Computed values

According to r²SCAN, O$_{3}$VZn in C2/c, monoclinic (collinear AFM, moments changing sign from one (001) plane to the next) has a largest atomic spin magnetic moment of 1.196 Bohr magnetons and a ΔE with respect to the FM-initialized state of 43.23 meV per V atom.
According to r²SCAN, Au$_{2}$GaMn in Fm$\bar{3}$m, cubic has a largest atomic spin magnetic moment of 4.142 Bohr magnetons, an isotropic shear modulus μ (Hill approximation) of 11.59 GPa, a Hill-averaged Young's modulus of 33.69 GPa and a Voigt-Reuss-Hill Poisson ratio ν$_{VRH}$ of 0.453.
According to r²SCAN, BaCrF$_{6}$ in Fm$\bar{3}$m, cubic (in the unit cell of SrCrF$_{6}$) has a largest atomic spin magnetic moment of 1.738 Bohr magnetons.
At the GGA-PBEsol level, MoInF6 in Fm-3m shows a largest atomic spin magnetic moment of 2.548 Bohr magnetons.
Experiment gives F3Fe (pyrochlore, Fd-3m) an ordered moment of 3.32 μB (for Fe, neutron diffraction). According to OFR2, F$_{3}$Fe in Pm$\bar{3}$m, cubic (parallel spins) has a largest atomic spin magnetic moment of 4.240 Bohr magnetons.
At the r²SCAN level, La$_{2}$NiO$_{6}$V in R$\bar{3}$, rhombohedral (under 3 GPa pressure) shows a largest atomic spin magnetic moment of 1.636 Bohr magnetons.
In experiments on NiO6Sb2 (P42/mnm), the ordered moment is 1.6 μB (for Ni, 1.5 K, neutron powder diffraction). According to HSE, NiO$_{6}$Sb$_{2}$ in Cmmm, orthorhombic has a largest atomic spin magnetic moment of 1.738 Bohr magnetons.
At the r²SCAN+SOC level, CrGa in Fd$\bar{3}$m, cubic (in the unit cell of CrAl) shows a largest atomic spin magnetic moment of 3.205 Bohr magnetons and a largest single-atom μ$_{orb}$ (magnitude) of 0.010 Bohr magnetons.
At the GGA-PBEsol level, CrFeO$_{6}$Sr$_{4}$ in C2/m, monoclinic (uniaxial strain ∥ [001]: +0.8%) shows a largest atomic spin magnetic moment of 2.341 Bohr magnetons.
According to optPBE-vdW, Bi$_{2}$FeO$_{6}$Pb in R3, rhombohedral (R3 ordered phase, 29% dissimilar pairs) has a largest atomic spin magnetic moment of 3.613 Bohr magnetons.
According to HSE, IrLu$_{4}$O$_{12}$Sc$_{2}$ in P1, triclinic has a largest atomic spin magnetic moment of 1.474 Bohr magnetons.
At the GGA-PBEsol level, CrPt$_{12}$ in Im$\bar{3}$, cubic (remark: not the ground state; doubtful) shows a largest atomic spin magnetic moment of 1.240 Bohr magnetons.